First-principles data

Formula & Symmetry & System & experiment & Theory & Average volume per atom [Å^3/atom] \\
\hline
AlNi$_{2}$O$_{4}$ & P4$_{3}$32 & - & - & r2SCAN & 9.5 \\
Hf2TiN4 & Pbam & - & - & r2SCAN & 11.1 \\
WMnSrO$_{6}$ & P-31c & - & - & r2SCAN+U & 13.3 \\
V$_{4}$NaO$_{8}$ & I-4 & - & - & r2SCAN+U & 11.1 \\
AlMnYSi$_{2}$ & P-3m1 & - & - & r2SCAN & 20.0 \\
Ca2TiVN4 & R-3m & - & - & r2SCAN & 11.2 \\
Ta$_{6}$Zr$_{2}$O$_{19}$ & P6$_{3}$/mcm & - & - & r2SCAN+rVV10 & 12.2 \\
HfCa$_{4}$As$_{4}$ & P-42$_{1}$c & - & - & r2SCAN & 27.6 \\
SrCu2F6 & P21/c & - & - & r2SCAN & 13.4 \\
CuFeSe2 & P-42m & - & CuFeSe2 (P-42c): volume 21.12 Å³/atom (diffraction) & r2SCAN & 20.6 \\
Sc$_{4}$B$_{3}$Bi & Pcca & - & - & r2SCAN & 16.2 \\
BiCu$_{8}$ & P-31m & spin-restricted & - & optB86b-vdW & 13.5 \\